Computed values

Fe3RuSi4 [P4/mmm] by r2SCAN -> energy of formation -0.33 eV per atom
potassium molybdenum oxide K3Mo5O15 [P4/mbm, No. 127] by r2SCAN+U -> energy of formation -2.06 eV per atom
BeB6As3 [R-3] by HSE06 -> calculated band gap 1.11 eV
strontium zirconium tin sulfide SrZr2SnS6 [Pmc21, No. 26] by r2SCAN -> density 4.15 g/cm³, energy above competing phases 54 meV/atom, cohesive energy 5.05 eV/atom
copper scandium sulfide CuScS2 [P1, No. 1], spin-unpolarized by r2SCAN -> calculated band gap 1.25 eV [measured: CuScS2 (P3m1): band gap 2.05 eV (powder, diffuse reflection spectroscopy)]
ScPdSn intermetallic [Pnma, No. 62] by PBE -> energy of formation -0.81 eV per atom
potassium bismuth oxide KBiO2 [C2/c, No. 15] by r2SCAN+rVV10 -> shear modulus 21 GPa, Young's modulus 54 GPa
cadmium manganese oxide CdMnO2 [R-3m, No. 166] by r2SCAN+U -> largest atomic moment 4.28 μB, magnetisation 0.00 T, lead of parallel spins over the best other order -37.5 meV per magnetic atom
NaNi3Be2Sb2 [R-3m] by r2SCAN+rVV10 -> net moment 0.00 μB per atom
Ca2MgFeSn2 intermetallic [P4/nmm, No. 129] by r2SCAN -> volume 25.5 Å³ per atom
sodium vanadium oxide NaV2O4 [Ama2, No. 40] by r2SCAN+U -> net moment 0.00 μB per atom
yttrium zinc antimonide Y2ZnSb4 [I-4m2, No. 119] by r2SCAN -> volume 26.6 Å³ per atom
LuMnCo4 intermetallic [Cmmm, No. 65], double counting: fixed, kelvin: 1200 by PBEsol+DMFT at 1200 K with a fixed double counting -> magnetic ions' share of the states at the poorer edge of the gap by DMFT, taken as 0 if there is no gap or a wide band sets it 0.0 %
NbMn2B2C [Cmmm] by PBE -> calculated band gap 0.00 eV
Li3YBr6 [C2] by r2SCAN+rVV10 -> net moment 0.00 μB per atom
potassium nickel fluoride K2NiF4 [I4/mmm, No. 139] by HSE06 -> calculated least direct gap 6.40 eV
AgHgSBr [P2/m] by r2SCAN -> energy of formation -0.39 eV per atom
CsNiCl3-type RbCoCl3 by r2SCAN+U -> density 3.24 g/cm³, energy above competing phases -2 meV/atom
lutetium iron oxide LuFeO3 [Pnma, No. 62] by r2SCAN+rVV10 -> volume 11.9 Å³ per atom [measured: volume 10.94 Å³/atom (diffraction)]
yttrium niobium nitride YNb4N5 [R-3m, No. 166] by r2SCAN -> density 7.80 g/cm³, energy above competing phases 50 meV/atom, cohesive energy 6.79 eV/atom, states at Fermi level 0.09 per eV per atom
silver technetium fluoride AgTcF7 [C2/c, No. 15] by r2SCAN+rVV10 -> energy of formation -1.97 eV per atom
lithium iron oxide LiFe2O3 [P-1, No. 2] by r2SCAN+U -> density 4.85 g/cm³, energy above competing phases 18 meV/atom
Li2AgF4 [C2/c] by a test of r2SCAN's magnetic order (no splitting calculated) -> mean altermagnetic splitting in HSE06 0.000 eV
CrAsO4 [Cmcm, No. 63] by r2SCAN+U -> energy of formation -1.81 eV per atom [measured: CrAsO4 (phase not stated): formation enthalpy -1062.1 kJ/mol (298.15 K)]